Calculated properties

Ni3Al4 (C2/m), +2.4% biaxial strain in the (100) plane / PBE / density of states within about 0.2 eV of the Fermi energy 0.503 states/eV per atom
VSi (Cmmm) / PET-OMat-S (machine-learned potential) / E_f -0.31 eV atom⁻¹
WAs (I41md) / LDA / atomic volume 15.8 Å3/atom
ZnF2 (Fm-3m) / PET-OMat-S (machine-learned potential) / atomic volume 10.9 Å3/atom; vs expt.: ZnF2 (P42/mnm): volume = 11.56 Å³/atom (diffraction)
Ga5AlP6 (C222), +2.4% biaxial strain in the (001) plane / PET-OMAD-S (machine-learned potential) / total energy per atom referenced to zero strain 8.195 meV atom⁻¹ / half-trace of the in-plane stress tensor (compression negative) 2.678 GPa
wurtzite GaP (P63mc), (10-10) plane strained biaxially by -1% / GW (G0W0 from PBEsol) / calculated band gap 1.93 eV; vs expt.: GaP (wurtzite, P63mc): band gap = 2.13 eV (nanostructure, 4 K)
HfTe8VZr2 (P3m1) / PET-OMat-S (machine-learned potential) (remark: doubtful: it includes the strain energy of another functional's geometry) / E_f -0.71 eV atom⁻¹
Er3CoZn10 (Immm) / PBE / atomic volume 17.3 Å3/atom
ζ-Fe2N-type CW2, uniaxially strained by -1.6% along [001] / PBEsol / longest C bond length in the first coordination shell 2.111 Å / average strain perpendicular to the loading direction 0.499 %
CdZnS2 (P3m1) / PBE0@PBE / calculated smallest direct gap 3.200 eV
Cd2PbTe3 (P3m1), in the unit cell of HgCd2Te3 / WC / calculated band gap 0.68 eV
Sr2TiSnO6 (Pmm2) / HSE06 / calculated smallest direct gap 4.463 eV
CoAgSi2 (Pmn21) / LDA (remark: doubtful: it includes the strain energy of another functional's geometry) / E_f -0.07 eV atom⁻¹
MgO (Fm-3m), at 4.5 gigapascals / GW (G0W0 from PBE) / calculated smallest direct gap 7.654 eV; vs expt.: MgO (rock salt, Fm-3m) at ambient pressure: band gap = 7.7 eV
Ag2SnTe4Zn (Ama2) / PBEsol / atomic volume 31.3 Å3/atom
Co3GePdSi3 (R3) / PBEsol / E_f -0.51 eV atom⁻¹